DFT results

crystal, space group, system, functional, remark, energy of formation [eV per atom], expt.
CuPt-ordered GaCuS₂, -, -, PBEsol+D3, -, -0.56, -
Ru₃LaSi₂, "P6/mmm, hexagonal", -, SCAN, doubtful: it includes the strain energy of another functional's geometry, -0.68, -
AgZr₂C, "P6₃/mmc, hexagonal", -, PET-OMat-S (machine-learned potential), -, -0.50, -
InGaPSb, P3m1, -, MACE-MPA-0 (machine-learned potential), -, -0.10, -
Mo₂W₂Se₇Te, "Pm, monoclinic", -, PET-OMAD-S+D3(BJ) (machine-learned potential), -, -0.56, -
In3GaO6, R-3, R-3 order with 12% unlike pairs, PBE, -, -1.57, -
Li₄BN₂Cl, "P4/mmm, tetragonal", -, PET-OMAD-S (machine-learned potential), -, -0.90, -
TiHf₃N₄, "Imm2, orthorhombic", -, TPSS, doubtful: it includes the strain energy of another functional's geometry, -1.78, -
SnPbSe₂, "R3̄m, rhombohedral", -, PBEsol, doubtful: it includes the strain energy of another functional's geometry, -0.49, -
WMn, R-3m, -, PBE, not the ground state, 0.36, -
VNiCsF₆, "Imma, orthorhombic", -, PBE+U, -, -2.96, -
AlCuCoPt, "P4mm, tetragonal", -, r²SCAN, doubtful: it includes the strain energy of another functional's geometry, -0.25, -
SrBaHf2O6, P4/mmm, -, r²SCAN, -, -3.64, -
Fe4Co3Ni, I4/mmm, -, r²SCAN, -, -0.16, -
FeVO4, Immm, -, vdW-DF-C09, -, -2.13, FeVO4 (P-1): formation enthalpy -277.72 kcal/mol (298 K)
Bi₂Ni₂S₃Se₃, "R3, rhombohedral", -, rev-vdW-DF2, -, -0.27, -
V₂FeBa₃O₉, "P6₃/mmc, hexagonal", -, PBE+U, -, -2.76, -
Si₂P₂O, "I4/mmm, tetragonal", -, MACE-MPA-0 (machine-learned potential), -, -0.73, -
B2 AlRh, -, -, PBEsol, -, -1.09, "formation enthalpy -1.102 eV/atom (powder, direct synthesis calorimetry)"
Zn₃CdS₄, "P4mm, tetragonal", -, SevenNet-l3i5 (machine-learned potential), doubtful: it includes the strain energy of another functional's geometry, -0.28, -
ReSn₃S₆Se₂, "P3m1, trigonal", -, vdW-DF-cx, doubtful: it includes the strain energy of another functional's geometry, -0.23, -
Sn₂LaNaO₆, "I4̄2m, tetragonal", -, rev-vdW-DF2, doubtful: it includes the strain energy of another functional's geometry, -2.28, -
AuPtGe₂, "Pnnm, orthorhombic", -, r²SCAN, doubtful: it includes the strain energy of another functional's geometry, -0.13, -
Nb₃Cr₃Si₂, "R32, rhombohedral", -, PBEsol, -, -0.35, -